Computed values

Task: estimate the r2SCAN meta-GGA result for Al2Mg3Si3O12 (Ia-3d) (temperature: 600 K).
Answer: lattice component of thermal conductivity (κ_l) 2.6 W/m-K, k_L (no isotope scattering) 2.7 W/m-K, lattice thermal conductivity at a crystallite size of 100 nm 2.5 W/m-K, thermal diffusivity of the lattice 0.66 mm²/s, volumetric heat capacity at constant volume 3.87 MJ/(m³ K) and heat-capacity-weighted mean anharmonic linewidth relative to frequency (%) 7.7

Task: estimate the r2SCAN meta-GGA result for marcasite iron ditelluride (Pnnm) (temperature: 300 K).
Answer: lattice component of thermal conductivity (κ_l) 18 W/m-K, k_L (no isotope scattering) 20 W/m-K, lattice thermal conductivity at a crystallite size of 100 nm 9.9 W/m-K, thermal diffusivity of the lattice 10 mm²/s, volumetric heat capacity at constant volume 1.83 MJ/(m³ K) and heat-capacity-weighted mean anharmonic linewidth relative to frequency (%) 0.43
Experimentally, FeTe2 (Pnnm) has a thermal conductivity of 3.36 W/(m K) (polycrystal, 300 K, measured total).

Task: estimate the r2SCAN meta-GGA result for ZnMgS2 (Cm) (temperature: 600 K).
Answer: a-axis phonon thermal conductivity κ_ph 6.1 W/m-K, b-direction phonon thermal conductivity k_ph 7.0 W/m-K and κ_L along c 5.5 W/m-K

Task: estimate the r2SCAN+U result for In3CrO6 (R-3) (at 300 K).
Answer: a-axis phonon thermal conductivity κ_ph 15 W/m-K, b-direction phonon thermal conductivity k_ph 15 W/m-K and κ_L along c 12 W/m-K

Task: estimate the r2SCAN meta-GGA result for In4CaSrO8 (R3m) (temperature: 300 K).
Answer: a-axis phonon thermal conductivity κ_ph 5.8 W/m-K, b-direction phonon thermal conductivity k_ph 5.8 W/m-K and κ_L along c 5.5 W/m-K

Q: What does r2SCAN meta-GGA give for PbGaO(BO3) (Pnma) (at 300 K)?
A: The lattice component of thermal conductivity (κ_l) is 3.3 W/m-K, the k_L (no isotope scattering) is 3.3 W/m-K, the lattice thermal conductivity at a crystallite size of 100 nm is 2.4 W/m-K, the thermal diffusivity of the lattice is 1.4 mm²/s, the volumetric heat capacity at constant volume is 2.31 MJ/(m³ K) and the heat-capacity-weighted mean anharmonic linewidth relative to frequency (%) is 2.5.

Task: estimate the r2SCAN+rVV10 result for orthorhombic palladium disulfide (temperature: 300 K).
Answer: lattice component of thermal conductivity (κ_l) 23 W/m-K, k_L (no isotope scattering) 24 W/m-K, lattice thermal conductivity at a crystallite size of 100 nm 11 W/m-K, thermal diffusivity of the lattice 12 mm²/s, volumetric heat capacity at constant volume 1.90 MJ/(m³ K) and heat-capacity-weighted mean anharmonic linewidth relative to frequency (%) 0.57

Q: What does r2SCAN meta-GGA give for magnesium plumbide (Fm-3m) (temperature: 300 K)?
A: The lattice component of thermal conductivity (κ_l) is 7.2 W/m-K, the k_L (no isotope scattering) is 7.4 W/m-K, the lattice thermal conductivity at a crystallite size of 100 nm is 4.8 W/m-K, the thermal diffusivity of the lattice is 4.9 mm²/s, the volumetric heat capacity at constant volume is 1.48 MJ/(m³ K) and the heat-capacity-weighted mean anharmonic linewidth relative to frequency (%) is 1.3.